DFT results

According to r²SCAN+rVV10, the (10-10) surface of ScGaO3 (space group P63/mmc) (11.4 Å film) (remark: doubtful: it includes the strain energy of another functional's geometry) has a surface energy of 1.08 J/m². At the PBEsol level, tetragonal VCr2CoRh4 (space group No. 139) (remark: doubtful) shows an energy of formation of -0.12 eV per atom. According to r2SCAN, the (10-10) surface of CoNi2Cu2 (space group P-3m1) (8.6 Å film) has a mean distance to the nearest neighbour of 2.419 Å, a distance between the film's outermost nuclei of 7.736 Å and a shortest distance between two atoms of 2.371 Å. At the LDA level, a slab model of the (10-10) surface of BaSr2Au6 (approximately 7 Å in thickness, {11-20}-oriented in the parent hexagonal frame, silver in place of the outermost gold) shows a work function of 3.77 eV. According to PBEsol+SOC, cubic Ba2UCoO6 (space group No. 225) (remark: doubtful) has a theoretical band gap of 0.00 eV. According to vdW-DF2, orthorhombic YTaN2O (space group No. 26) has a theoretical widest gap near the Fermi level of 1.518 eV and a theoretical gap between filled and empty levels of 1.518 eV. In the lab, YTaN2O (alloy, Pnma) shows a band gap of 2.1 eV (diffuse reflectance). At the HSE06 level, a neutral Ge vacancy (next to 2 Ge and 2 Si) in Ge2Si3 (space group I-4m2) (50-atom cell, Si-rich) (remark: doubtful: it includes the strain energy of another functional's geometry) shows a defect formation energy of 3.67 eV. At the SOGGA level, the (010) surface of ScTeSe (space group Cmcm) (7.2 Å film) shows a density of states within about 0.2 eV of the Fermi level of 1.522 states/eV per atom. According to LDA, a Zn_Ag center (site 1 of 2) in monoclinic Ag2SiS3 (space group No. 9) (sublattice concentration 1/12) (remark: doubtful: the moment doesn't fit the electron count, so bands are partly filled on this k-mesh) has a net spin moment of the cell of 0.889 μB and a largest spin moment on one atom of 0.156 μB. At the PBEsol level, tetragonal Ta3RhPt2 (space group No. 123) shows a bulk modulus of 268 GPa. According to LDA, trigonal HgGaTeI (space group No. 156) has a bulk modulus of 35 GPa. At the PBEsol0 level, monoclinic Cs6K4AgAuBi4 (space group No. 12) shows a theoretical band gap of 1.50 eV.